DFT results

At the LDA level, Cd3SeTe2 [P3m1, trigonal] (remark: doubtful: the gap is so narrow that the bands may be crossed or inverted) shows a calculated minimum direct band gap of 0.039 eV.

According to PBE+SOC, Sn2GePb [P3m1, trigonal] has a V/N of 35.6 A^3/atom.

According to PBE, ordered In0.25Ga0.75As [P3m1, trigonal] has a ΔEf of -0.29 eV per atom.

At the PBE level, kagome LuMn6Sn6 [P6/mmm] (+1% biaxial strain in the (0001) plane) shows a calculated Eg of 0.00 eV.

At the HSE06@PBE level, ordered Ba0.5Sr0.5ZrO3 [Amm2, orthorhombic] (+3% (100) biaxial strain) shows a calculated minimum direct band gap of 5.681 eV.

According to PBE, ordered Ge0.9Si0.1 [R3m, rhombohedral] (-0.5% (0001) biaxial strain) has a V/N of 23.5 A^3/atom.

According to rev-vdW-DF2, In4C2Ge [R3m, rhombohedral] has a V/N of 20.8 A^3/atom.

At the PBE level, AlBN2 [R3m] (+1% biaxial strain in the (0001) plane) shows a lattice strain Δd/d0 of the (0001) planes of -0.285 %.

At the PBEsol level, vacancy-ordered double perovskite Cs2PdI6 (+2% axial strain in the [110] direction) shows a lowest optical phonon frequency at Γ (imaginary shown as negative) of 26.16 cm⁻¹.

At the r2SCAN level, W2Si3C5 [I-4m2, tetragonal] (-3% (001) biaxial strain) shows a mean in-plane stress (negative in compression) of -12.10 GPa.

At the PBEsol level, CrCS [Pmn21, orthorhombic] shows a maximum first-shell bond length around sulfur of 1.717 Å.

At the PBE level, Bi2RuFeO6 [R3] (-4.5% biaxial strain in the (0001) plane, other dimensions held) shows a total magnetic moment per atom of 0.39 μB per atom.

In experiments on NiBr2 (R-3m), the ordered moment is 2 μB (for Ni). According to LDA, nickel dibromide [R-3m, rhombohedral] has a largest atomic spin magnetic moment of 1.254 μB.

At the PBE level, SnSi6C7 [R3m] (+3% uniaxial strain along [11-20]) shows a unit cell dimension c of 54.47 Å, a ρ of 3.824 g/cc, an average nearest-neighbor distance ⟨dNN⟩ of 1.908 Å, a shortest center-to-vertex distance in the C coordination polyhedron of 1.852 Å, a maximum first-shell bond length around carbon of 2.067 Å and a ⟨ε⊥⟩ of -0.463 %.

According to PBE+D3(BJ), bismuth vanadium carbide (BiVC2) [P63mc, hexagonal] (+1.2% (0001) biaxial strain) has a lattice parameter a of 3.389 Å, a unit cell dimension c of 13.47 Å, a ρ of 7.038 g/cc, an average nearest-neighbor distance ⟨dNN⟩ of 2.023 Å, a shortest center-to-vertex distance in the C coordination polyhedron of 1.907 Å and a maximum first-shell bond length around carbon of 1.985 Å.

At the LDA level, CsKCdSe2 [P-4m2] shows a θD from the mean sound velocity of 150.2 K.

According to SevenNet-l3i5+D3(BJ) (machine-learned potential), HfZrGe2O8 [I-4] has a single-crystal elastic constant C44 of 71.99 GPa, a Hill-averaged Poisson ratio of 0.326, a longitudinal sound velocity vl (polycrystalline) of 6.863 km s⁻¹, a shear sound speed (polycrystalline) of 3.485 km s⁻¹ and a θD from the mean sound velocity of 530.3 K.

At the PBE+D3(BJ) level, ordered WS1.75Se0.25 [P3m1, trigonal] (+0.8% axial strain in the [1-100] direction) shows a ⟨ε⊥⟩ of -0.130 %.

At the LDA level, the Ta-W-Mo compound TaW2Mo2 [C2/m, monoclinic] shows a near-Fermi-level density of states (DOS, window half-width ≈ 0.2 eV) of 0.449 states/eV per atom.

At the PBEsol level, ordered Ta0.5Nb0.5 [Cmmm, orthorhombic] shows a V/N of 17.6 A^3/atom.

According to PET-OMat-S (machine-learned potential), cubic Laves phase SrIr2 has a lowest optical phonon frequency at Γ (imaginary shown as negative) of -29.28 cm⁻¹.

At the PBE level, GeSiO4 [Fmmm] (at 6 GPa) (remark: doubtful) shows an orientationally averaged effective hole mass (harmonic average) of 1.702 m_e.

At the HSE06 level, ordered ZnS0.5Se0.25Te0.25 [P3m1, trigonal] shows a calculated minimum direct band gap of 1.276 eV.

At the PBE level, ZrMoCN [R3m] shows a ΔEf of -0.74 eV per atom.